PtPb4 (space group P4/nbm); GGA-PBE; calculated band-gap energy 0.00 eV [experiment: band gap = 0 eV (a metal, no gap)]
Pb2ThO4 (space group I4/mmm); r²SCAN+rVV10; E_f -2.51 eV atom⁻¹
cryolite-type Na3YBr6 (space group P21/c); GGA-PBE; E_f -1.71 eV atom⁻¹
tetragonal Mn₂Ir₃ intermetallic (space group #139); r²SCAN; magnetization M 0.00 Bohr magnetons per atom
monoclinic Cs₂Rh₃Nb₃Te₁₂ (cesium rhodium niobium telluride) (space group #6); r²SCAN+rVV10; V/N 34.2 A^3/atom
orthorhombic K₂RhO₂ (potassium rhodium oxide) (space group #71); HSE06; E_f -1.06 eV atom⁻¹
rhombohedral Li₂WReO₆ (lithium tungsten rhenium oxide) (space group #146); r²SCAN; V/N 10.2 A^3/atom
rhombohedral Rb₂AcSe₂ (rubidium actinium selenide) (space group #166), (0001) facet; r²SCAN+rVV10; surface energy 0.20 J m-2